Li6PS5Cl (F-43m): calculated and measured properties

Lattice constant a
- experiment: 9.84 Å (cubic)
- experiment: 9.859 Å (cubic argyrodite, powder, XRD)
- experiment: 9.856 Å (argyrodite, powder)
- calculated, HSE06: 10.2 Å

Band gap
- experiment: 3.88 eV (powder, UV-vis diffuse reflectance)
- calculated, mTASK: 4.14 eV
- calculated, sX-LDA: 2.98 eV
- calculated, r²SCAN: 2.67 eV
- calculated, LAK: 2.85 eV
- calculated, HSE06: 3.54 eV
- calculated, LDA: 2.05 eV
- calculated, PBEsol: 2.15 eV